1. tetragonal barium mercury telluride BaHg5Te (space group #129): r2SCAN+rVV10 largest principal plasma frequency 2.47 eV, plasma frequency anisotropy (ω_p,max − ω_p,min) 0.04 eV
2. TaOCl2 (space group C2/m): r2SCAN meta-GGA high-frequency dielectric constant 4.47, lowest zone-centre optical mode frequency 63 cm⁻¹, highest phonon frequency at Γ with the non-analytical term correction 858 cm⁻¹, mean polar phonon frequency 108 cm⁻¹
3. orthorhombic Be2B3P7O24 (space group #21): r2SCAN meta-GGA high-frequency dielectric constant 2.15
4. orthorhombic calcium titanium oxide Ca3Ti2O7 (space group #36): r2SCAN meta-GGA high-frequency dielectric constant 4.88, lowest zone-centre optical mode frequency 107 cm⁻¹, highest phonon frequency at Γ with the non-analytical term correction 805 cm⁻¹, lowest polar phonon frequency 125 cm⁻¹, Δn(0) 4.96
5. tetragonal RbB2F7 (space group #113): r2SCAN+rVV10 magnetization M 0.00 μ_B/atom
6. orthorhombic Ag4SeS (space group #38): HSE06 hybrid DFT enthalpy of formation -0.16 eV per atom
7. NaThH4 (space group P4/mmm): r2SCAN meta-GGA crystal density 5.35 g/cm3, E_compound − E_competing phases 78 meV/atom, cohesive energy per atom 3.12 eV per atom, D(E_F) 0.26 per eV per atom
8. Al5SbAs4 (space group Imm2): HSE06 hybrid DFT calculated minimum direct energy gap 1.48 eV, bandgap calculated with spin–orbit coupling (SOC) 1.45 eV
9. FeOCl-type titanium nitride iodide: r2SCAN meta-GGA width of the photon-energy interval showing hyperbolic behaviour 0.00 eV, chroma 3, lightness L* 65, a* (redness/greenness) 2, b* value -3, α_sol (flat surface) 68 %
10. α-sodium azide: r2SCAN meta-GGA magnetization M 0.00 μ_B/atom
11. orthorhombic gallium oxybromide (GaOBr) (space group #29): r2SCAN+rVV10 conduction-band effective mass 0.38 mₑ
12. tetragonal LuBi2O4Cl (space group #123): HSE06 hybrid DFT enthalpy of formation -2.03 eV per atom
13. LiAlCl4 (space group P2/c): r2SCAN+rVV10 average volume per atom 19.7 Å³ per atom [experiment: LiAlCl4 (P21/c): volume 24.63 Å³/atom (diffraction)]
14. rhombohedral intermetallic ScRhCu3Zn (space group #160): anisotropic Eliashberg theory in PBEsol T_c (aniso. Eliashberg) 0.4 K
15. tetragonal lithium mercury selenide Li3HgSe (space group #129): r2SCAN+rVV10 α_sol (flat surface) 59 %, LSPR quality factor −ε′/ε″ (λ = 633 nm) 0.06, reflectivity at 633 nm 45 %
16. gamma-tungsten trioxide: HSE06 hybrid DFT calculated bandgap 2.93 eV [experiment: band gap 2.7 eV (n-type)]
17. Ca3PN (space group R-3): optB88-vdW magnetization M 0.00 μ_B/atom
18. CaBeO2 (space group I-42d): r2SCAN, of the electrons alone, at long wavelengths refractive index 1.848, birefringence Δn 0.041
19. hexagonal thallium bismuth antimonide TlBiSb (space group #194): r2SCAN+rVV10 crystal density 9.90 g/cm3, E_compound − E_competing phases 63 meV/atom, cohesive energy per atom 2.52 eV per atom, D(E_F) 0.515 per eV per atom
20. tetragonal intermetallic La2LuAl (space group #123): r2SCAN meta-GGA enthalpy of formation -0.17 eV per atom
21. trigonal Ca4Bi2Te3Br2 (space group #164): optB86b-vdW enthalpy of formation -1.47 eV per atom
22. tetragonal cesium chloride CsCl4 (space group #141): r2SCAN+rVV10 calculated bandgap 0.00 eV
23. monoclinic trititanium pentoxide (Ti3O5) (space group #12): r2SCAN+rVV10, from the optical spectrum intraband plasma frequency 3.72 eV
24. hexagonal barium titanate (BaTiO3) (space group #194): r2SCAN meta-GGA average volume per atom 13.6 Å³ per atom [experiment: BaTiO3 (R3m): volume 12.84 Å³/atom (diffraction)]
25. K2NiAs2 (space group Cmcm): derived from perturbation theory for the dielectric response (r2SCAN) highest principal index of refraction 3.26, mean Born dynamical charge on Ni -0.23 e
26. Cr3Si-type Mo3Sn: r2SCAN with the coupling to phonons r2SCAN Sommerfeld coefficient 7.81 mJ/(mol K²)
27. rhombohedral thallium chlorate (TlClO3) (space group #160), non-spin-polarized: r2SCAN+rVV10 bulk modulus B_0 30 GPa
28. cubic Bi12PoO20 (space group #197): r2SCAN meta-GGA electron density-of-states effective mass 1.37 mₑ, electron effective mass in the lightest direction 0.67 mₑ, electron effective mass in the heaviest direction 0.67 mₑ, energy separation to the next conduction band at the CBM 0.00 eV, m*_DOS,h 17.86 mₑ, smallest principal effective mass of holes 22.60 mₑ
29. Ni3Si6As2P7 (space group Imm2): r2SCAN meta-GGA calculated bandgap 0.00 eV
30. trigonal In3Se3Cl (space group #156): HSE06+D3 calculated bandgap 1.20 eV
31. tetragonal Rb6CdBr8F32 (space group #89): HSE06 hybrid DFT calculated bandgap 4.62 eV
32. tetragonal barium disulfide (BaS2) (space group #140): r2SCAN+rVV10 calculated bandgap 1.73 eV [experiment: BaS2 (C2/c): band gap 2.72 eV (nanostructure, diffuse reflectance)]